Relaxed structures from a DFT study of Bi on Li's site in LiNbO3 (R3c)

They can include metastable forms and reference structures, such as a clean host or a free molecule. Learned potentials proposed many of the starting structures, and made any amorphous part.

A periodic cell (1 Bi, 15 Li, 16 Nb and 48 O atoms, charge +3, net moment 1 μB), relaxed in HSE06 with forces of up to 0.10 eV/Å left:
80
Lattice="-5.1376 -8.8986 0 -10.2753 0 0 -5.1376 -2.9662 -9.2559" pbc="T T T"
Li -10.268 -3.026 -9.25
Li -12.789 -7.373 -9.247
Li -7.766 -7.384 -9.25
Nb -17.804 -10.327 -8.544
Nb -12.969 -10.253 -8.542
Nb -15.455 -6.105 -8.539
Nb -10.273 -5.929 -8.492
O -9.314 -10.654 -7.774
O -14.834 -4.404 -7.773
O -6.667 -2.746 -7.772
O -14.516 -10.568 -7.62
O -17.298 -8.837 -7.615
O -12.218 -8.843 -7.63
O -14.421 -7.294 -7.615
O -9.259 -7.245 -7.644
O -11.923 -6.16 -7.648
O -6.784 -6.159 -7.634
O -9.644 -4.397 -7.642
O -11.821 -2.79 -7.631
Li -10.251 -8.916 -7.029
Li -12.864 -4.455 -7.035
Li -7.701 -4.425 -7.03
Li -15.408 -8.9 -6.809
Nb -12.841 -7.401 -6.184
Nb -7.715 -7.415 -6.184
Nb -10.269 -2.969 -6.185
Nb -5.137 -2.964 -6.19
O -10.904 -10.329 -5.383
O -8.707 -8.745 -5.352
O -6.148 -4.277 -5.377
O -13.772 -3.185 -5.374
O -16.038 -10.353 -5.312
O -13.843 -8.714 -5.314
O -16.363 -7.628 -5.304
O -11.194 -7.607 -5.309
O -13.501 -5.885 -5.347
O -8.361 -5.881 -5.317
O -11.273 -4.303 -5.319
O -8.625 -3.162 -5.342
Li -17.973 -10.386 -4.684
Li -12.835 -10.369 -4.69
Li -15.422 -5.928 -4.683
Li -10.272 -5.929 -4.698
Nb -7.73 -4.489 -3.951
Nb -12.789 -4.447 -3.952
Nb -15.408 -8.894 -3.88
Nb -10.298 -8.851 -3.949
O -11.884 -9.135 -3.06
O -6.699 -5.723 -3.052
O -4.215 -4.648 -3.056
O -12.243 -2.937 -3.056
O -7.044 -2.924 -3.057
O -4.147 -1.329 -3.055
O -6.751 -9.122 -2.97
O -14.793 -7.393 -2.961
O -9.627 -7.374 -3.011
O -11.848 -5.769 -3.009
O -9.348 -4.653 -3.012
O -9.279 -1.289 -2.962
Li -5.133 -2.965 -2.368
Li -12.852 -7.48 -2.346
Li -7.64 -7.398 -2.347
Li -10.324 -2.918 -2.343
Nb -10.274 -5.926 -1.667
Nb -5.052 -5.771 -1.676
Nb -7.614 -1.635 -1.679
Nb -2.747 -1.482 -1.676
O -13.329 -8.843 -0.772
O -6.226 -7.128 -0.773
O -11.271 -1.827 -0.768
O -8.326 -8.876 -0.699
O -11.254 -7.237 -0.702
O -13.806 -6.147 -0.688
O -8.657 -6.124 -0.694
O -10.916 -4.428 -0.702
O -5.783 -4.373 -0.718
O -8.699 -2.767 -0.695
O -3.603 -2.818 -0.722
O -6.037 -1.706 -0.713
Bi -15.408 -8.897 -0.172

A periodic cell (1 Bi, 15 Li, 16 Nb and 48 O atoms, charge +4), relaxed in DD-RSH-CAM with forces of up to 0.29 eV/Å left:
80
Lattice="-5.1376 -8.8986 0 -10.2753 0 0 -5.1376 -2.9662 -9.2559" pbc="T T T"
Bi -5.137 -2.966 -9.245
Nb -17.78 -10.305 -8.562
Nb -13.001 -10.246 -8.562
Nb -15.448 -6.138 -8.556
Nb -10.272 -5.927 -8.509
O -9.336 -10.669 -7.779
O -14.836 -4.377 -7.78
O -6.641 -2.756 -7.775
O -12.237 -8.861 -7.651
O -9.242 -7.212 -7.652
O -11.903 -6.191 -7.656
O -6.759 -6.165 -7.655
O -11.826 -2.764 -7.652
O -14.494 -10.588 -7.615
O -17.326 -8.846 -7.613
O -14.414 -7.266 -7.612
O -9.68 -4.398 -7.65
Li -10.262 -8.887 -7.033
Li -12.835 -4.461 -7.038
Li -7.721 -4.446 -7.034
Li -15.408 -8.9 -6.794
Nb -12.838 -7.395 -6.186
Nb -7.722 -7.417 -6.187
Nb -10.266 -2.975 -6.188
Nb -5.138 -2.964 -6.113
O -16.016 -10.355 -5.333
O -10.908 -10.341 -5.337
O -13.852 -8.693 -5.335
O -8.726 -8.712 -5.349
O -16.374 -7.647 -5.327
O -11.206 -7.633 -5.302
O -13.462 -5.884 -5.345
O -8.333 -5.88 -5.309
O -11.288 -4.28 -5.31
O -6.136 -4.275 -5.333
O -13.78 -3.176 -5.331
O -8.644 -3.198 -5.339
Li -12.881 -10.374 -4.698
Li -17.955 -10.345 -4.694
Li -15.394 -5.965 -4.694
Li -10.272 -5.93 -4.732
Nb -15.409 -8.894 -3.901
Nb -10.324 -8.841 -3.936
Nb -7.725 -4.518 -3.938
Nb -12.769 -4.428 -3.941
O -11.882 -9.125 -3.017
O -6.753 -9.139 -3.014
O -14.807 -7.382 -3.007
O -9.659 -7.37 -3
O -11.828 -5.742 -2.997
O -6.707 -5.726 -3.011
O -9.335 -4.683 -3
O -4.185 -4.67 -3.036
O -12.236 -2.942 -3.015
O -7.08 -2.937 -3.036
O -9.263 -1.281 -3.006
O -4.141 -1.293 -3.035
Li -12.882 -7.474 -2.365
Li -7.629 -7.425 -2.367
Li -5.133 -2.964 -2.354
Li -10.306 -2.893 -2.363
Nb -10.273 -5.927 -1.699
Nb -5.019 -5.789 -1.699
Nb -7.646 -1.654 -1.7
Nb -2.748 -1.444 -1.698
O -13.532 -8.861 -0.758
O -6.108 -7.291 -0.76
O -11.186 -1.644 -0.758
O -8.316 -8.861 -0.709
O -11.288 -7.229 -0.717
O -13.795 -6.163 -0.699
O -8.649 -6.158 -0.709
O -10.891 -4.404 -0.717
O -5.739 -4.417 -0.715
O -8.718 -2.768 -0.706
O -3.586 -2.76 -0.72
O -6.097 -1.72 -0.712
Li -7.619 -4.405 -0.007
Li -2.646 -4.391 -0.008
Li -5.145 -0.088 -0.01

A periodic cell (1 Bi, 15 Li, 16 Nb and 48 O atoms, charge +3, net moment 1 μB), relaxed in DD-RSH-CAM with forces of up to 0.14 eV/Å left:
80
Lattice="-5.1376 -8.8986 0 -10.2753 0 0 -5.1376 -2.9662 -9.2559" pbc="T T T"
Li -12.782 -7.374 -9.255
Nb -17.809 -10.326 -8.546
Nb -12.967 -10.258 -8.544
Nb -15.452 -6.101 -8.542
Nb -10.273 -5.929 -8.494
O -9.309 -10.672 -7.781
O -14.852 -4.399 -7.779
O -6.654 -2.732 -7.778
O -14.498 -10.586 -7.617
O -17.324 -8.844 -7.613
O -12.241 -8.849 -7.63
O -14.414 -7.268 -7.613
O -9.251 -7.223 -7.642
O -11.908 -6.177 -7.646
O -6.767 -6.176 -7.634
O -9.667 -4.401 -7.64
O -11.815 -2.767 -7.631
Li -10.254 -8.912 -7.035
Li -12.86 -4.455 -7.041
Li -7.703 -4.428 -7.036
Li -15.408 -8.9 -6.816
Nb -12.841 -7.402 -6.184
Nb -7.715 -7.415 -6.184
Nb -10.269 -2.969 -6.185
Nb -5.137 -2.964 -6.189
O -10.883 -10.335 -5.38
O -6.154 -4.256 -5.374
O -13.787 -3.201 -5.371
O -16.018 -10.355 -5.314
O -13.85 -8.695 -5.316
O -8.715 -8.722 -5.346
O -16.375 -7.644 -5.306
O -11.208 -7.624 -5.305
O -13.477 -5.889 -5.342
O -8.34 -5.885 -5.312
O -11.28 -4.281 -5.314
O -8.64 -3.182 -5.337
Li -17.973 -10.384 -4.691
Li -12.837 -10.37 -4.698
Li -15.42 -5.929 -4.691
Li -10.273 -5.929 -4.709
Nb -15.408 -8.894 -3.881
Nb -10.299 -8.851 -3.945
Nb -7.729 -4.491 -3.947
Nb -12.789 -4.445 -3.948
O -11.873 -9.149 -3.057
O -12.261 -2.939 -3.053
O -6.739 -9.135 -2.973
O -14.81 -7.397 -2.965
O -9.653 -7.378 -3.006
O -11.837 -5.745 -3.005
O -6.691 -5.706 -3.05
O -9.332 -4.674 -3.008
O -4.201 -4.666 -3.048
O -7.068 -2.927 -3.048
O -9.274 -1.272 -2.965
O -4.138 -1.308 -3.047
Li -12.856 -7.483 -2.351
Li -7.636 -7.399 -2.352
Li -5.133 -2.965 -2.375
Li -10.325 -2.913 -2.348
Nb -10.274 -5.926 -1.663
Nb -5.051 -5.779 -1.675
Nb -7.62 -1.632 -1.678
Nb -2.741 -1.478 -1.676
O -13.331 -8.848 -0.766
O -6.22 -7.127 -0.766
O -11.274 -1.822 -0.762
O -8.31 -8.881 -0.701
O -11.268 -7.216 -0.7
O -13.818 -6.159 -0.69
O -8.669 -6.147 -0.692
O -10.89 -4.426 -0.699
O -5.759 -4.381 -0.716
O -8.704 -2.75 -0.698
O -3.607 -2.793 -0.719
O -6.056 -1.723 -0.711
Bi -15.408 -8.897 -0.164
Li -2.631 -4.412 -0.001
Li -5.135 -0.064 -0.002

A periodic cell (16 Li, 16 Nb and 48 O atoms), relaxed in HSE06:
80
Lattice="-5.1376 -8.8986 0 -10.2753 0 0 -5.1376 -2.9662 -9.2559" pbc="T T T"
Nb -17.98 -10.379 -8.546
Nb -12.842 -10.379 -8.546
Nb -15.411 -5.93 -8.546
Nb -10.273 -5.93 -8.546
O -14.503 -10.582 -7.67
O -9.365 -10.582 -7.67
O -17.32 -8.847 -7.667
O -12.183 -8.847 -7.667
O -14.415 -7.271 -7.666
O -9.278 -7.271 -7.666
O -11.934 -6.133 -7.67
O -6.796 -6.133 -7.67
O -14.752 -4.398 -7.667
O -9.614 -4.398 -7.667
O -11.846 -2.822 -7.666
O -6.709 -2.822 -7.666
Li -15.411 -8.9 -6.946
Li -10.274 -8.9 -6.946
Li -12.843 -4.451 -6.946
Li -7.705 -4.451 -6.946
Nb -12.845 -7.413 -6.232
Nb -7.707 -7.413 -6.232
Nb -10.276 -2.964 -6.232
Nb -5.138 -2.964 -6.232
O -16.073 -10.33 -5.356
O -10.935 -10.33 -5.356
O -13.844 -8.755 -5.356
O -8.707 -8.755 -5.356
O -13.504 -5.88 -5.356
O -8.367 -5.88 -5.356
O -11.276 -4.306 -5.356
O -6.138 -4.306 -5.356
O -16.325 -7.611 -5.349
O -11.188 -7.611 -5.349
O -13.757 -3.162 -5.349
O -8.619 -3.162 -5.349
Li -17.981 -10.381 -4.631
Li -12.843 -10.381 -4.631
Li -15.412 -5.931 -4.631
Li -10.274 -5.931 -4.631
Nb -15.411 -8.896 -3.918
Nb -10.273 -8.896 -3.918
Nb -12.842 -4.447 -3.918
Nb -7.704 -4.447 -3.918
O -11.934 -9.099 -3.042
O -6.796 -9.099 -3.042
O -14.752 -7.365 -3.039
O -9.614 -7.364 -3.039
O -11.846 -5.788 -3.038
O -6.709 -5.788 -3.038
O -9.365 -4.649 -3.042
O -4.227 -4.649 -3.042
O -12.183 -2.915 -3.039
O -7.045 -2.915 -3.039
O -9.278 -1.339 -3.038
O -4.14 -1.339 -3.038
Li -12.843 -7.417 -2.318
Li -7.705 -7.417 -2.318
Li -10.274 -2.968 -2.318
Li -5.136 -2.967 -2.318
Nb -10.276 -5.93 -1.604
Nb -5.138 -5.93 -1.604
Nb -7.707 -1.481 -1.604
Nb -2.57 -1.481 -1.604
O -13.504 -8.846 -0.728
O -8.367 -8.846 -0.728
O -11.276 -7.272 -0.728
O -6.138 -7.272 -0.728
O -13.757 -6.128 -0.721
O -8.619 -6.128 -0.721
O -10.935 -4.397 -0.728
O -5.798 -4.397 -0.728
O -8.707 -2.823 -0.728
O -3.569 -2.823 -0.728
O -11.188 -1.679 -0.721
O -6.05 -1.679 -0.721
Li -15.412 -8.898 -0.004
Li -10.275 -8.898 -0.004
Li -12.843 -4.448 -0.004
Li -7.706 -4.448 -0.004

A periodic cell (1 Bi, 15 Li, 16 Nb and 48 O atoms, charge +4), relaxed in HSE06 with forces of up to 0.12 eV/Å left:
80
Lattice="-5.1376 -8.8986 0 -10.2753 0 0 -5.1376 -2.9662 -9.2559" pbc="T T T"
Li -12.772 -7.367 -9.246
Li -7.78 -7.373 -9.247
Li -10.27 -3.044 -9.249
Nb -17.772 -10.309 -8.563
Nb -13.001 -10.234 -8.559
Nb -15.456 -6.143 -8.557
Nb -10.273 -5.927 -8.505
O -9.348 -10.638 -7.765
O -14.801 -4.382 -7.766
O -6.662 -2.784 -7.763
O -9.255 -7.268 -7.654
O -11.946 -6.152 -7.659
O -9.624 -4.38 -7.652
O -14.547 -10.545 -7.622
O -17.263 -8.821 -7.618
O -12.181 -8.843 -7.643
O -14.426 -7.334 -7.617
O -6.804 -6.126 -7.649
O -11.838 -2.821 -7.644
Li -10.255 -8.899 -7.021
Li -12.848 -4.461 -7.026
Li -7.714 -4.435 -7.021
Li -15.409 -8.901 -6.778
Nb -12.838 -7.393 -6.191
Nb -7.724 -7.418 -6.191
Nb -10.264 -2.975 -6.191
Nb -5.138 -2.964 -6.13
O -10.955 -10.322 -5.35
O -8.715 -8.773 -5.36
O -13.521 -5.864 -5.356
O -16.062 -10.343 -5.328
O -13.839 -8.739 -5.331
O -16.342 -7.612 -5.321
O -11.168 -7.591 -5.312
O -8.388 -5.866 -5.321
O -11.272 -4.335 -5.323
O -6.127 -4.326 -5.345
O -8.597 -3.156 -5.35
O -13.74 -3.143 -5.343
Li -17.955 -10.353 -4.677
Li -12.873 -10.369 -4.681
Li -15.402 -5.961 -4.675
Li -10.272 -5.93 -4.709
Nb -7.726 -4.512 -3.951
Nb -12.771 -4.432 -3.952
Nb -15.407 -8.893 -3.9
Nb -10.319 -8.843 -3.947
O -4.224 -4.624 -3.053
O -7.019 -2.926 -3.054
O -4.163 -1.35 -3.051
O -11.914 -9.096 -3.022
O -6.787 -9.113 -3.01
O -14.767 -7.366 -2.999
O -9.593 -7.358 -3.011
O -11.851 -5.806 -3.009
O -6.717 -5.766 -3.014
O -9.379 -4.632 -3.013
O -12.195 -2.93 -3.02
O -9.27 -1.323 -3
Li -7.636 -7.425 -2.352
Li -12.878 -7.47 -2.348
Li -5.132 -2.965 -2.338
Li -10.304 -2.901 -2.348
Nb -10.275 -5.924 -1.708
Nb -5.027 -5.781 -1.696
Nb -7.635 -1.653 -1.7
Nb -2.75 -1.457 -1.698
O -13.503 -8.837 -0.775
O -6.143 -7.281 -0.778
O -11.177 -1.679 -0.776
O -8.349 -8.849 -0.697
O -11.257 -7.283 -0.723
O -13.769 -6.139 -0.685
O -8.617 -6.105 -0.715
O -10.955 -4.401 -0.723
O -5.799 -4.389 -0.717
O -8.71 -2.803 -0.693
O -3.582 -2.824 -0.722
O -6.043 -1.683 -0.712
Bi -15.408 -8.898 -0.003

A periodic cell (1 Bi, 15 Li, 16 Nb and 48 O atoms, charge +3, atomic moments summing to 0.9 μB), relaxed in HSE06 with forces of up to 0.16 eV/Å left:
80
Lattice="-5.1376 -8.8986 0 -10.2753 0 0 -5.1376 -2.9662 -9.2559" pbc="T T T"
Li -12.795 -7.37 -9.237
Li -7.766 -7.39 -9.239
Li -10.262 -3.024 -9.24
Nb -17.794 -10.323 -8.54
Nb -12.975 -10.247 -8.539
Nb -15.458 -6.115 -8.536
Nb -10.272 -5.928 -8.495
O -9.328 -10.64 -7.773
O -14.814 -4.399 -7.77
O -6.672 -2.765 -7.77
O -11.949 -6.141 -7.65
O -14.551 -10.548 -7.621
O -17.262 -8.818 -7.615
O -12.184 -8.832 -7.627
O -14.423 -7.334 -7.615
O -9.265 -7.277 -7.645
O -6.811 -6.135 -7.633
O -9.613 -4.384 -7.643
O -11.829 -2.825 -7.628
Li -10.247 -8.921 -7.025
Li -12.87 -4.457 -7.03
Li -7.699 -4.419 -7.025
Li -15.408 -8.901 -6.795
Nb -12.84 -7.401 -6.189
Nb -7.715 -7.415 -6.19
Nb -10.27 -2.969 -6.189
Nb -5.137 -2.963 -6.195
O -10.932 -10.315 -5.389
O -8.7 -8.78 -5.358
O -13.536 -5.873 -5.353
O -6.145 -4.307 -5.382
O -13.746 -3.167 -5.38
O -16.065 -10.343 -5.309
O -13.838 -8.742 -5.312
O -16.34 -7.608 -5.3
O -11.17 -7.584 -5.314
O -8.392 -5.87 -5.323
O -11.266 -4.335 -5.324
O -8.598 -3.138 -5.348
Li -17.972 -10.387 -4.674
Li -12.834 -10.367 -4.68
Li -15.424 -5.928 -4.673
Li -10.272 -5.93 -4.689
Nb -10.296 -8.852 -3.957
Nb -7.731 -4.487 -3.959
Nb -12.79 -4.448 -3.96
Nb -15.407 -8.894 -3.882
O -11.908 -9.117 -3.062
O -6.703 -5.751 -3.054
O -4.236 -4.621 -3.069
O -12.216 -2.926 -3.058
O -7.01 -2.917 -3.069
O -4.16 -1.362 -3.067
O -6.773 -9.108 -2.963
O -14.769 -7.381 -2.951
O -9.591 -7.366 -3.017
O -11.859 -5.804 -3.015
O -9.374 -4.626 -3.019
O -9.283 -1.315 -2.953
Li -5.133 -2.966 -2.358
Li -12.85 -7.479 -2.338
Li -7.642 -7.398 -2.341
Li -10.324 -2.921 -2.336
Nb -10.273 -5.927 -1.68
Nb -5.055 -5.761 -1.677
Nb -7.605 -1.638 -1.68
Nb -2.755 -1.49 -1.678
O -13.323 -8.829 -0.777
O -6.239 -7.13 -0.779
O -11.263 -1.838 -0.773
O -8.345 -8.863 -0.692
O -11.236 -7.269 -0.706
O -13.785 -6.136 -0.679
O -8.637 -6.093 -0.698
O -10.953 -4.427 -0.706
O -5.819 -4.355 -0.718
O -3.601 -2.858 -0.723
O -8.702 -2.79 -0.687
O -6.004 -1.684 -0.713
Bi -15.408 -8.898 -0.167

A periodic cell (1 Bi, 15 Li, 16 Nb and 48 O atoms, charge +2), relaxed in HSE06 with forces of up to 0.23 eV/Å left:
80
Lattice="-5.1376 -8.8986 0 -10.2753 0 0 -5.1376 -2.9662 -9.2559" pbc="T T T"
Li -12.808 -7.37 -9.226
Li -7.749 -7.413 -9.228
Li -10.242 -3.012 -9.233
Nb -17.813 -10.344 -8.533
Nb -12.94 -10.261 -8.531
Nb -15.454 -6.085 -8.531
Nb -10.265 -5.931 -8.483
O -9.313 -10.639 -7.764
O -14.812 -4.408 -7.761
O -6.673 -2.76 -7.761
O -14.542 -10.548 -7.623
O -17.258 -8.824 -7.616
O -12.177 -8.829 -7.61
O -14.418 -7.33 -7.615
O -9.267 -7.289 -7.632
O -11.944 -6.129 -7.636
O -6.808 -6.14 -7.614
O -9.594 -4.389 -7.632
O -11.821 -2.83 -7.611
Li -10.244 -8.929 -6.994
Li -12.872 -4.453 -7.006
Li -7.683 -4.418 -6.998
Li -15.401 -8.902 -6.821
Nb -12.838 -7.407 -6.185
Nb -7.702 -7.417 -6.185
Nb -10.264 -2.965 -6.187
Nb -5.129 -2.966 -6.223
O -10.908 -10.313 -5.403
O -6.15 -4.296 -5.398
O -13.744 -3.186 -5.395
O -16.06 -10.344 -5.292
O -8.684 -8.789 -5.35
O -13.829 -8.747 -5.294
O -16.332 -7.609 -5.283
O -11.168 -7.585 -5.31
O -13.54 -5.88 -5.345
O -8.384 -5.877 -5.32
O -11.254 -4.331 -5.319
O -8.588 -3.128 -5.342
Li -12.796 -10.365 -4.66
Li -10.265 -5.931 -4.651
Li -5.163 -5.906 -4.654
Li -12.836 -1.519 -4.653
Nb -12.805 -4.463 -3.952
Nb -7.724 -4.463 -3.95
Nb -15.4 -8.896 -3.868
Nb -10.267 -8.867 -3.949
O -11.9 -9.131 -3.083
O -6.684 -5.747 -3.078
O -4.238 -4.621 -3.06
O -12.219 -2.921 -3.08
O -6.999 -2.912 -3.063
O -4.149 -1.372 -3.059
O -9.578 -7.375 -3.017
O -11.859 -5.808 -3.018
O -9.363 -4.62 -3.021
O -6.751 -9.105 -2.924
O -14.765 -7.398 -2.913
O -9.286 -1.308 -2.915
Li -12.825 -7.478 -2.316
Li -7.643 -7.39 -2.318
Li -5.128 -2.968 -2.34
Li -10.322 -2.935 -2.315
Nb -10.265 -5.931 -1.648
Nb -5.088 -5.767 -1.648
Nb -7.579 -1.602 -1.65
Nb -2.722 -1.528 -1.648
O -13.214 -8.834 -0.763
O -6.284 -7.04 -0.762
O -11.304 -1.932 -0.76
O -8.324 -8.88 -0.685
O -11.208 -7.264 -0.688
O -13.796 -6.143 -0.672
O -8.648 -6.075 -0.677
O -10.951 -4.459 -0.68
O -5.826 -4.327 -0.712
O -3.607 -2.888 -0.712
O -8.687 -2.776 -0.679
O -5.963 -1.692 -0.708
Bi -15.404 -8.9 -0.287

A periodic cell (16 Li, 16 Nb and 48 O atoms), relaxed in DD-RSH-CAM:
80
Lattice="-5.1376 -8.8986 0 -10.2753 0 0 -5.1376 -2.9662 -9.2559" pbc="T T T"
Nb -17.98 -10.379 -8.544
Nb -12.842 -10.38 -8.544
Nb -15.411 -5.93 -8.544
Nb -10.273 -5.93 -8.544
O -14.494 -10.593 -7.668
O -9.356 -10.593 -7.668
O -17.335 -8.85 -7.665
O -12.197 -8.849 -7.665
O -14.41 -7.258 -7.663
O -9.272 -7.258 -7.663
O -11.925 -6.144 -7.668
O -6.787 -6.144 -7.668
O -14.766 -4.4 -7.665
O -9.628 -4.4 -7.665
O -11.841 -2.808 -7.663
O -6.703 -2.808 -7.663
Li -15.411 -8.9 -6.955
Li -10.274 -8.9 -6.955
Li -12.843 -4.451 -6.955
Li -7.705 -4.451 -6.955
Nb -12.845 -7.413 -6.23
Nb -7.707 -7.413 -6.23
Nb -10.276 -2.964 -6.23
Nb -5.138 -2.964 -6.23
O -16.059 -10.332 -5.354
O -10.921 -10.332 -5.354
O -13.85 -8.742 -5.354
O -8.712 -8.742 -5.354
O -13.49 -5.882 -5.354
O -8.353 -5.882 -5.354
O -11.281 -4.292 -5.353
O -6.143 -4.292 -5.354
O -16.334 -7.623 -5.347
O -11.196 -7.623 -5.347
O -13.765 -3.173 -5.347
O -8.628 -3.173 -5.347
Li -17.981 -10.381 -4.64
Li -12.844 -10.381 -4.64
Li -15.412 -5.931 -4.64
Li -10.275 -5.931 -4.64
Nb -15.411 -8.896 -3.916
Nb -10.273 -8.897 -3.916
Nb -12.842 -4.447 -3.916
Nb -7.704 -4.447 -3.917
O -11.925 -9.11 -3.04
O -6.787 -9.11 -3.04
O -14.766 -7.367 -3.037
O -9.628 -7.367 -3.037
O -11.841 -5.775 -3.035
O -6.704 -5.775 -3.035
O -9.356 -4.661 -3.04
O -4.218 -4.661 -3.04
O -12.197 -2.917 -3.037
O -7.059 -2.917 -3.037
O -9.272 -1.325 -3.035
O -4.135 -1.325 -3.035
Li -12.843 -7.417 -2.327
Li -7.705 -7.417 -2.327
Li -10.274 -2.968 -2.327
Li -5.136 -2.967 -2.327
Nb -10.276 -5.93 -1.602
Nb -5.138 -5.93 -1.602
Nb -7.707 -1.481 -1.602
Nb -2.569 -1.481 -1.602
O -13.49 -8.849 -0.726
O -8.353 -8.849 -0.726
O -11.281 -7.259 -0.726
O -6.143 -7.258 -0.726
O -13.765 -6.139 -0.719
O -8.628 -6.139 -0.719
O -10.921 -4.399 -0.726
O -5.784 -4.399 -0.726
O -8.712 -2.809 -0.726
O -3.574 -2.809 -0.726
O -11.196 -1.69 -0.719
O -6.059 -1.69 -0.719
Li -15.412 -8.898 -0.013
Li -10.275 -8.898 -0.013
Li -12.844 -4.448 -0.013
Li -7.706 -4.448 -0.013

A periodic cell (1 Bi, 15 Li, 16 Nb and 48 O atoms, charge +4), relaxed in DD-RSH-CAM with forces of up to 0.15 eV/Å left:
80
Lattice="-5.1376 -8.8986 0 -10.2753 0 0 -5.1376 -2.9662 -9.2559" pbc="T T T"
Li -12.765 -7.369 -9.255
Li -7.781 -7.366 -9.254
Nb -17.779 -10.305 -8.565
Nb -13.001 -10.242 -8.561
Nb -15.45 -6.14 -8.56
Nb -10.273 -5.928 -8.507
O -9.348 -10.649 -7.772
O -14.813 -4.377 -7.773
O -6.653 -2.778 -7.77
O -11.935 -6.167 -7.655
O -14.534 -10.557 -7.618
O -12.197 -8.851 -7.642
O -17.281 -8.826 -7.614
O -14.421 -7.315 -7.614
O -9.249 -7.251 -7.648
O -6.789 -6.137 -7.647
O -9.643 -4.383 -7.649
O -11.837 -2.802 -7.642
Li -10.257 -8.895 -7.031
Li -12.844 -4.461 -7.036
Li -7.717 -4.439 -7.031
Li -15.409 -8.9 -6.785
Nb -12.838 -7.395 -6.192
Nb -7.723 -7.417 -6.191
Nb -10.265 -2.974 -6.191
Nb -5.139 -2.965 -6.132
O -8.72 -8.755 -5.354
O -13.502 -5.868 -5.35
O -16.049 -10.344 -5.328
O -10.939 -10.327 -5.346
O -13.844 -8.727 -5.329
O -16.349 -7.622 -5.32
O -11.178 -7.604 -5.307
O -8.372 -5.869 -5.314
O -11.276 -4.319 -5.316
O -6.132 -4.31 -5.339
O -13.752 -3.156 -5.339
O -8.61 -3.17 -5.344
Li -17.956 -10.352 -4.689
Li -12.875 -10.371 -4.693
Li -15.399 -5.962 -4.687
Li -10.272 -5.93 -4.722
Nb -15.408 -8.894 -3.901
Nb -10.321 -8.843 -3.944
Nb -7.726 -4.513 -3.947
Nb -12.771 -4.43 -3.949
O -11.905 -9.106 -3.017
O -6.778 -9.121 -3.009
O -14.779 -7.37 -3.001
O -9.612 -7.361 -3.004
O -11.844 -5.787 -3.002
O -6.712 -5.754 -3.008
O -9.367 -4.646 -3.006
O -4.215 -4.638 -3.047
O -12.208 -2.931 -3.015
O -7.036 -2.927 -3.047
O -9.268 -1.311 -3
O -4.155 -1.334 -3.044
Li -12.88 -7.472 -2.358
Li -7.633 -7.425 -2.361
Li -10.305 -2.897 -2.358
Li -5.133 -2.965 -2.346
Nb -10.275 -5.925 -1.705
Nb -5.025 -5.787 -1.697
Nb -7.64 -1.651 -1.7
Nb -2.746 -1.453 -1.699
O -13.512 -8.84 -0.776
O -6.136 -7.287 -0.778
O -11.176 -1.671 -0.776
O -8.339 -8.852 -0.695
O -11.268 -7.267 -0.717
O -13.777 -6.146 -0.685
O -8.625 -6.122 -0.71
O -10.936 -4.4 -0.718
O -5.781 -4.395 -0.713
O -8.712 -2.792 -0.692
O -3.585 -2.805 -0.717
O -6.058 -1.695 -0.708
Li -5.138 -0.082 -0.002
Bi -10.271 0 -0.003

A periodic cell (1 Bi, 15 Li, 16 Nb and 48 O atoms, charge +3, atomic moments summing to 0.9 μB), relaxed in DD-RSH-CAM with forces of up to 0.11 eV/Å left:
80
Lattice="-5.1376 -8.8986 0 -10.2753 0 0 -5.1376 -2.9662 -9.2559" pbc="T T T"
Li -12.788 -7.372 -9.244
Li -7.768 -7.384 -9.246
Li -10.267 -3.028 -9.247
Nb -17.803 -10.323 -8.547
Nb -12.973 -10.254 -8.544
Nb -15.453 -6.109 -8.542
Nb -10.273 -5.929 -8.494
O -9.328 -10.654 -7.78
O -14.827 -4.393 -7.778
O -6.661 -2.758 -7.778
O -14.537 -10.559 -7.617
O -17.281 -8.825 -7.611
O -12.201 -8.839 -7.625
O -14.419 -7.315 -7.612
O -9.259 -7.261 -7.639
O -11.938 -6.154 -7.645
O -6.797 -6.148 -7.63
O -9.63 -4.387 -7.638
O -11.827 -2.806 -7.626
Li -10.249 -8.918 -7.033
Li -12.867 -4.456 -7.038
Li -7.701 -4.422 -7.033
Li -15.408 -8.9 -6.804
Nb -12.84 -7.402 -6.188
Nb -7.714 -7.414 -6.188
Nb -10.27 -2.968 -6.189
Nb -5.137 -2.964 -6.198
O -10.916 -10.319 -5.389
O -8.705 -8.764 -5.351
O -6.149 -4.292 -5.381
O -13.757 -3.179 -5.38
O -16.053 -10.343 -5.31
O -13.843 -8.731 -5.312
O -16.348 -7.619 -5.302
O -11.179 -7.596 -5.308
O -13.518 -5.877 -5.346
O -8.378 -5.874 -5.315
O -11.27 -4.32 -5.316
O -8.61 -3.151 -5.341
Li -17.972 -10.387 -4.684
Li -12.834 -10.368 -4.691
Li -15.423 -5.927 -4.684
Li -10.272 -5.929 -4.697
Nb -10.297 -8.852 -3.955
Nb -7.729 -4.489 -3.956
Nb -12.79 -4.446 -3.957
Nb -15.408 -8.894 -3.884
O -11.9 -9.128 -3.06
O -4.23 -4.633 -3.061
O -12.229 -2.926 -3.056
O -7.025 -2.918 -3.06
O -4.153 -1.349 -3.058
O -6.763 -9.116 -2.966
O -14.781 -7.385 -2.957
O -9.609 -7.37 -3.008
O -11.852 -5.785 -3.006
O -6.697 -5.739 -3.05
O -9.36 -4.64 -3.01
O -9.279 -1.303 -2.959
Li -5.133 -2.966 -2.365
Li -12.854 -7.481 -2.346
Li -7.638 -7.4 -2.347
Li -10.324 -2.916 -2.343
Nb -10.273 -5.926 -1.674
Nb -5.053 -5.77 -1.679
Nb -7.612 -1.634 -1.682
Nb -2.747 -1.485 -1.68
O -13.332 -8.83 -0.779
O -6.234 -7.137 -0.778
O -11.259 -1.831 -0.773
O -8.335 -8.87 -0.691
O -11.248 -7.254 -0.699
O -13.796 -6.142 -0.679
O -8.645 -6.111 -0.692
O -10.934 -4.424 -0.699
O -5.798 -4.363 -0.712
O -8.701 -2.777 -0.687
O -3.603 -2.837 -0.716
O -6.021 -1.697 -0.707
Bi -15.409 -8.898 -0.17
